DFT results

| Formula | Space group | System | Method | Remark | Result | measured |
|---|---|---|---|---|---|---|
| Gd3YO6 | Ia-3 | - | HSE06 hybrid DFT | - | net magnetic moment 0.00 μB per atom | - |
| tetragonal Ir$_{2}$MnTa | #123 | (101) surface plane | r2SCAN meta-GGA | - | surface energy 2.64 J/m² | - |
| Zn3Al2Se6 | R3 | - | r2SCAN meta-GGA | - | volume 23.9 Å³ per atom | - |
| orthorhombic Th$_{3}$B$_{2}$N$_{3}$ | #65 | - | r2SCAN+rVV10 | - | density 10.96 g/cm³; energy above competing phases 22 meV/atom; cohesive energy 7.23 eV/atom; states at Fermi level 0.32 per eV per atom | - |
| tetragonal In$_{2}$GeTe$_{4}$ | #82 | - | HSEsol | - | theoretical band gap 1.00 eV | - |
| orthorhombic Fe$_{2}$K$_{3}$Se$_{4}$ | #62 | - | derived from the RPA on the spins' coupling (on r2SCAN+U's orbitals) | - | lead of the best antiparallel order over parallel spins by the RPA 110 meV per magnetic atom | - |
| tetragonal Mg$_{5}$TeS$_{4}$ | #139 | - | diffusion Monte Carlo on cohesion (with LDA's fixed nodes) | - | cohesive energy by diffusion Monte Carlo 3.70 eV per atom | - |
| BiMg2InO6 | R3 | - | r2SCAN meta-GGA | - | net magnetic moment 0.00 μB per atom | - |
| FeCo4 | I4/m | - | the RPA on a reaction (on r2SCAN's orbitals) | - | energy given off on taking up solid S by the RPA 0.92 eV per S atom | - |
| BiMg2FeO6 | R3 | - | HSE06 hybrid DFT | - | theoretical band gap 2.51 eV | - |
| tetragonal NiLaPN | #129 | - | r2SCAN meta-GGA | - | density 6.86 g/cm³; energy above competing phases -45 meV/atom; cohesive energy 5.49 eV/atom; states at Fermi level 0.34 per eV per atom | - |
| tetragonal Ta$_{2}$La$_{3}$N$_{6}$ | #139 | - | r2SCAN meta-GGA | - | net magnetic moment 0.00 μB per atom | - |
| rhombohedral Fe$_{17}$Nd$_{2}$N$_{3}$ | #166 | - | r2SCAN meta-GGA | 4f moments left out | lead of parallel spins with both orders on one structure 160.8 meV per magnetic atom; change of the lead of parallel spins for each 1% more volume 0.79 meV per magnetic atom; size of the moments with parallel spins over that in the opposed order 1.04; excess volume of parallel spins over the opposed order 0.50 % | - |
| monoclinic CrLiGe$_{2}$O$_{6}$ | #15 | - | r2SCAN+U | - | density 4.47 g/cm³; energy above competing phases 43 meV/atom | - |
| tetragonal Mo$_{3}$B$_{2}$ | #127 | - | r2SCAN meta-GGA | - | formation energy -0.40 eV per atom | - |
| CoCrO4 | Cmcm | - | r2SCAN+U | - | volume 11.9 Å³ per atom | volume = 11.92 Å³/atom (diffraction) |
| BaCu2O2 | I41/amd | - | r2SCANh | - | theoretical least direct gap 2.34 eV; density 5.99 g/cm³; energy above competing phases -20 meV/atom | - |
| trigonal Sr$_{10}$O$_{25}$P$_{6}$ | #143 | - | HSE06 hybrid DFT | - | theoretical band gap 4.26 eV | - |
| triclinic CuMn$_{2}$P$_{3}$O$_{12}$ | #2 | - | r2SCAN+U | - | shear modulus 47 GPa; Young's modulus 119 GPa | - |
| trigonal AlFeNaH$_{6}$ | #149 | - | HSE06 hybrid DFT | - | theoretical band gap 3.51 eV | - |
| KHCO3 | P21/c | - | r2SCAN+rVV10 | - | volume 12.1 Å³ per atom | volume = 12.78 Å³/atom (diffraction) |
| MgZnSi2P4 | I-4 | - | r2SCAN meta-GGA | - | volume 19.9 Å³ per atom | - |
| orthorhombic OsTh$_{3}$C$_{3}$ | #63 | - | r2SCAN meta-GGA | - | net magnetic moment 0.00 μB per atom | - |
| monoclinic Ca$_{2}$Cs$_{2}$TeO$_{6}$ | #12 | - | r2SCAN meta-GGA | - | theoretical band gap 3.35 eV | - |